Computed values

Crystal, Space group, System, experiment, Method, Remark, Ionization energy [eV]
rocksalt cesium chloride (110) surface, -, 7.3 Å thin film, CsCl (Pm-3m): ionisation energy = 7.71 eV (photoelectric threshold), r2SCAN+rVV10, -, 5.6
orthorhombic In₂GaP₂As (010) surface, Imm2, 12.2 Å thin film, -, DFT-PBE, -, 5.0
monoclinic HfSe₂ (hafnium diselenide), P2₁/c, "(001) surface, 9.7 Å thin film", -, DFT-r2SCAN, -, 5.5
MgZnO2, R-3m, "(11-20) surface, 7.6 Å film", -, DFT-PBEsol, -, 4.6
wurtzite gallium(III) nitride (112̄0) surface, P6₃mc, 8.0 Å thin film, GaN (P63mc): ionisation energy = 7.5 eV (p-type; sum of electron affinity and band gap), WC, -, 5.8
InSe, R3m, "sheet, 3 layers", -, HSE06@PBE, -, 5.8
CuPt-ordered Ga2PAs, R3m, "(11-20) surface, 3.9 Å film", -, revPBE, -, 5.4
KYF4, R-3m, "(11-20) surface, 5.9 Å film", -, DFT (LDA), -, 7.8
hexagonal BN (boron nitride), P6̄m2, "2D form, 5 ML", -, DFT-r2SCAN, -, 6.0
rhombohedral AlBAsSb (112̄0) surface, R3m, 5.8 Å thin film, -, DFT-PBE, -, 4.1
trigonal Pb₂SSe (112̄0) surface, P3m1, 10.1 Å thin film, -, PBE+rVV10L, -, 4.4
WMoO4, -, sheet, -, DFT-PBE, -, 6.5
LiGe2N3, Cmc21, "(110) surface, 14.3 Å film", -, DFT (LDA), -, 5.9
GeTiO3, -, sheet, -, DFT (LDA), -, 5.8
orthorhombic GdScO₃ (gadolinium scandate), Pnma, "(100) surface, 5.8 Å thin film", -, DFT-PBE, -, 5.5
3C-silicon carbide (110) surface, F4̄3m, "hydrogen-terminated film, 6.2 Å thick", -, DFT-r2SCAN, -, 5.3
monoclinic GaAlSe₃ (010) surface, Cm, 7.6 Å thin film, -, DFT-PBEsol, -, 5.3
trigonal ScInGa₂O₆ (101̄0) surface, P3̄m1, 11.5 Å thin film, -, DFT-PBEsol, -, 6.4
hexagonal cadmium selenide (112̄0) surface, -, 10.8 Å thin film, CdSe (P63mc): ionisation energy = 6.62 eV (photoemission), r2SCAN+D3(BJ), -, 6.0
rutile vanadium dioxide (001) surface, -, 4.3 Å thin film, -, PBE+U, doubtful, 5.7
orthorhombic CsCNO (100) surface, Pnma, 3.9 Å thin film, -, HSE06@PBE, -, 6.9
tetragonal MgTa₂O₆ (magnesium tantalate), P4₂/mnm, "(001) surface, 4.6 Å thin film", -, HSE06@PBE, -, 8.7
tetragonal HfTiO₄ (hafnium titanate), I4̄m2, "(100) surface, 5.9 Å thin film", -, DFT-PBE, -, 6.6
monoclinic TiSiN₂O (010) surface, Cc, 8.7 Å thin film, -, DFT-PBEsol, -, 5.1
WPCl, -, "neutral phosphorus antisite on the chlorine site (P(Cl)) in a sheet, 36-site supercell", -, DFT-HSE06, doubtful, 6.8
rhombohedral Al₂PAs (112̄0) surface, R3m, 9.9 Å thin film, -, PBE+D3, -, 5.3
InGa3Sb4, R3m, "(11-20) surface, 6.7 Å film", -, DFT (LDA), -, 4.7
rhombohedral InScO₃ (112̄0) surface, R3c, 10.9 Å thin film, -, DFT-PBE, -, 6.6
orthorhombic InI (indium(I) iodide), Cmcm, "(001) surface, 11.7 Å thin film", -, DFT-PBEsol, -, 5.1
clausthalite (lead(II) selenide), -, "(001) surface, 6.2 Å thin film", -, DFT-r2SCAN, -, 4.6
wurtzite lithium chloride (112̄0) surface, -, 9.8 Å thin film, -, HSE06+D3(BJ), -, 8.6
orthorhombic WMoSe₄, Pmmn, "2D form, layer count 1", -, rev-vdW-DF2, -, 5.4